In4(C4H10S)F12·H2O in No. 1
functional: DFT-r2SCAN
magnetization M: 0.00 μ_B/atom

Tl3ScO3 in C2/m
functional: DFT-r2SCAN
crystal density: 7.82 g/cm^3
cohesive energy (E_coh): 4.38 eV atom⁻¹

VAu5BeSb3 in No. 8
functional: r2SCAN+rVV10
crystal density: 11.90 g/cm^3
energy above the lowest-energy combination of other phases: 52 meV atom⁻¹
cohesive energy (E_coh): 3.69 eV atom⁻¹
total DOS at the Fermi energy: 0.33 per eV per atom

spinel LiCo2O4
functional: DFT-r2SCAN
average volume per atom: 8.9 Å³ per atom

Mg2Rh5AlB2 in No. 127
functional: DFT-r2SCAN
crystal density: 8.05 g/cm^3
energy above the lowest-energy combination of other phases: -57 meV atom⁻¹
cohesive energy (E_coh): 5.41 eV atom⁻¹
total DOS at the Fermi energy: 0.25 per eV per atom

HoFe4Al8 in No. 139
functional: DFT-r2SCAN
E_f: -0.38 eV atom⁻¹

W3RhP2 in No. 119, spin polarisation off
functional: r2SCAN+rVV10
crystal density: 13.62 g/cm^3
cohesive energy (E_coh): 6.74 eV atom⁻¹
total DOS at the Fermi energy: 0.318 per eV per atom

CaCuZnMnSe4 in No. 82
functional: DFT-r2SCAN
E_f: -0.93 eV atom⁻¹

FeGe2As in R3m
functional: DFT-r2SCAN
bulk modulus: 66 GPa

BiVSiO6 in No. 14
functional: r2SCAN+rVV10
crystal density: 5.03 g/cm^3
energy above the lowest-energy combination of other phases: 119 meV atom⁻¹
cohesive energy (E_coh): 5.61 eV atom⁻¹

Mg2Sc2O5 in C2/m
functional: DFT-r2SCAN
calculated minimum direct band gap: 4.89 eV

Al2O3 in No. 38
functional: DFT-r2SCAN
r2SCAN electronic dielectric constant: 2.49
expt.: Al2O3 (phase not stated): electronic permittivity = 3.1 (from n squared)

Cu3IrO5 in No. 14
functional: DFT-r2SCAN
average volume per atom: 10.3 Å³ per atom

ScIrSbTe5 in P21/m
functional: r2SCAN+rVV10
average volume per atom: 28.4 Å³ per atom

CoSnF4 in P21/c
functional: r2SCAN+U+rVV10
crystal density: 5.17 g/cm^3

SrTiC in No. 194
functional: DFT-r2SCAN
average volume per atom: 19.5 Å³ per atom

Rb2PdCr2Se4 in No. 69
functional: r2SCAN+rVV10
calculated energy band gap: 0.84 eV

MgVSiO4(130) in No. 74
functional: r2SCAN+U
remark: may be polar
γ_surf: 1.58 J m⁻²

MnSc2In2Al3O12 in No. 187
functional: DFT-r2SCAN
magnetization M: 0.00 μ_B/atom

HfTa3Mn3Fe4Zn in No. 156
functional: DFT-r2SCAN
E_f: -0.08 eV atom⁻¹

Ni9Te2S4 in No. 150
functional: derived from a Pourbaix diagram (r2SCAN, with tabulated energies of ions and oxides)
maximum Pourbaix decomposition energy per Ni atom at pH 14 from −0.2 to 0.2 V: 0.27 eV

Ba2HfNbTe6 in No. 2
functional: DFT-r2SCAN
crystal density: 6.22 g/cm^3
energy above the lowest-energy combination of other phases: 40 meV atom⁻¹
cohesive energy (E_coh): 4.32 eV atom⁻¹

Mn6IrGa(331) in No. 225
functional: DFT-r2SCAN
γ_surf: 1.75 J m⁻²

LaYH4 in No. 123
functional: DFT-r2SCAN
remark: the crystal is unstable
ΔE for H2 release: 2.14 eV per molecule

Cu2MgGeTe4 in No. 121
functional: r2SCAN+rVV10
bulk modulus: 53 GPa

Mn4Fe5 in No. 139
functional: DFT-r2SCAN
E_f: 0.03 eV atom⁻¹

ScMoSbO6 in No. 2
functional: r2SCAN+rVV10
crystal density: 5.23 g/cm^3
energy above the lowest-energy combination of other phases: 8 meV atom⁻¹
cohesive energy (E_coh): 5.80 eV atom⁻¹

PdGa2Se4 in No. 58
functional: r2SCAN+rVV10
E_f: -0.60 eV atom⁻¹

Bi4O7 in P-1, pH: 7
functional: a Pourbaix diagram (r2SCAN, with tabulated energies of ions and oxides)
Pourbaix decomposition energy at pH 7 and 1.23 V: 0.00 eV atom⁻¹
atomic fraction lost to dissolution or gas evolution at pH 7 and 1.23 V (excluding O and H): 0.00 %
volume of oxygen-bearing solid decomposition products relative to the original volume at 1.23 V and pH 7: 0.0

Y2Mg2RuIr4Zn3 in No. 6
functional: DFT-r2SCAN
average volume per atom: 16.8 Å³ per atom

TaWFe6 in R-3m
functional: DFT-r2SCAN
magnetization M: 1.70 μ_B/atom

V2NF3 in P4/mmm
functional: r2SCAN+U
average volume per atom: 11.0 Å³ per atom